Simulation summary

## orthorhombic GeH₄ (Immm)
r2SCAN+D4 results
calculated smallest valence-to-conduction band separation at the same k-point: 3.04 eV

## Li5InS4 (I222)
TASK results
calculated TASK band gap indirectness (E_dir − Eg): 0.00 eV

## AgCuF4 (P-1)
r2SCAN results
calculated density: 5.14 g/cm^3
decomposition energy ΔEd (compound minus competing phases): 14 meV/atom
cohesive energy (E_coh): 3.28 eV atom⁻¹

## β-Mg3As2 (P-3m1)
PBE results
ΔHf: -0.61 eV atom⁻¹
measured: Mg3As2 (phase not stated): formation enthalpy -371.5 kJ/mol (298 K)

## orthorhombic BiNa₆H₂Cl (Pmn2₁)
DD-RSH-CAM with spin-orbit coupling results
calculated DD-RSH-CAM minimum direct gap minus fundamental gap: 0.00 eV

## monoclinic CrCs₂O₃S (C2/m)
PBE results
ΔHf: -1.77 eV atom⁻¹

## Sr2Ca2Fe4O11 (C2)
r2SCAN+U results
average volume per atom: 11.9 Å³/atom

## cubic VCsO₃ (Pm3̄m)
r2SCAN+rVV10 results
average volume per atom: 12.3 Å³/atom
measured: VCsO3 (Pbcm): volume 19.11 Å³/atom (diffraction)

## hexagonal RhThAs (P6₃mc)
PBE results
net magnetization: 0.00 μB per atom

## monoclinic NiNaO₂ (P2/c)
r2SCAN+U results
calculated density: 4.81 g/cm^3
measured: NiNaO2 (monoclinic low-temperature form, C2/m): density 4.72 g/cm³

## HfI2Cl (Amm2)
r2SCAN with spin-orbit coupling results
r2SCAN spin splitting at the valence band maximum: 2 meV
Rashba spin-orbit coupling strength at the top of the valence band in r2SCAN: 0.20 eV Å
r²SCAN VB-edge uniaxial spin fraction: 96 %
overall proportion of VBM spin polarization along one axis from r2SCAN: 95 %
r2SCAN spin splitting at the conduction band minimum: 34 meV

## monoclinic Bi₃O₄Cl (C2/c)
PBE results
ΔHf: -1.23 eV atom⁻¹

## Ce4Ni15Al5 (Cmmm)
r2SCAN results
average volume per atom: 14.3 Å³/atom

## monoclinic PdAg₂Br₄ (C2/m)
r2SCAN+rVV10 results
average volume per atom: 25.7 Å³/atom

## tetragonal LuOTe (I4/mmm)
PBE results
ΔHf: -2.26 eV atom⁻¹

## orthorhombic TaLaSrO₅ (Cmc2₁)
r2SCAN+rVV10 results
calculated density: 7.40 g/cm^3
decomposition energy ΔEd (compound minus competing phases): 60 meV/atom
cohesive energy (E_coh): 7.05 eV atom⁻¹